First-principles data

formula  symmetry  case  method  remark  result  experiment
WMoGeSi3  P4mm  +3.6% biaxial strain in the (001) plane, other dimensions held  LAK  -  density of states within about 0.4 eV of the Fermi level 0.106 states/eV per atom  -
CsCl-type MgPd  -  -  optB88-vdW  -  volume 16 Å³/atom  volume 15.19 Å³/atom (diffraction)
ilmenite NaNbO3  -  -1% [11-20] uniaxial strain  PBE  -  energy relative to the unstrained cell 0.580 meV/atom; uniaxial stress, positive in tension -1.387 GPa  -
TlFeO3  R-3c  -1% (10-10) biaxial strain  PBE  -  volume 11 Å³/atom  unstrained TlFeO3 (Pnma): volume 11.28 Å³/atom (diffraction)
Tl2VCS  P-6m2  treated as non-magnetic  PBE  doubtful: it includes the strain energy of another functional's geometry  energy relative to the ferromagnetic start 29.35 meV per V atom  -
ZnWO4  P2/c  -0.75% uniaxial strain along [100]  GLLB-SC  -  computed band gap 4.7 eV  -
KCdCl3  Pm-3m  -  PBEsol  -  lattice constant a 5.158 Å; density 3.121 g/cm³; mean distance to the nearest neighbour 2.792 Å  KCdCl3 (E24, Pnma): density 3.33 g/cm³
Co2Ni2SiGe3  Pm  -  r2SCAN  -  energy of formation -0.2 eV/atom  -
GaSe  -  ultrathin sheet  LDA  -  computed band gap 1.7 eV  -
anti-CdCl2-type Cs2O  R-3m  +2% (0001) biaxial strain  PBEsol  -  static permittivity 12  -
ordered Sc0.75Al0.25N  Cm  -  r2SCAN  -  mean electron mass 0.49 m_e  -
Sr2NCl  R-3m  -1% biaxial strain in the (0001) plane  PBE+D3(BJ)  -  computed band gap 1.8 eV  -
Pb3S2Se  I4/mmm  -  LAK  -  energy of formation -0.7 eV/atom  -
PbHgSSe  Pmm2  at 3 GPa  PET-OMat-S (machine-learned potential)  -  volume 25 Å³/atom  -
Ga3AsP2  P3m1  -  revPBE  -  volume 23 Å³/atom  -
B5NP4  Cm  -  PBEsol  -  mean electron mass 0.37 m_e  -